Computed values

* zinc-blende SiC, under 6 GPa pressure: Tersoff (force field) volume 10.1 Å^3/atom [lab value: SiC (F-43m) at ambient pressure: volume 10.35 Å³/atom (diffraction)]
* zinc-blende BP in F-43m, no. 216, uniaxial strain ∥ [001]: +2.4%: PBE0@PBE calculated direct band gap 4.808 eV [lab value: BP (F-43m): smallest direct gap 4.25 eV (film, photo- and electroreflectance)]
* B2NP in P-4m2, -1% uniaxial strain along [001]: PBEsol volume 8.6 Å^3/atom
* WVN2 in P-6m2, no. 187: PBE volume 9.5 Å^3/atom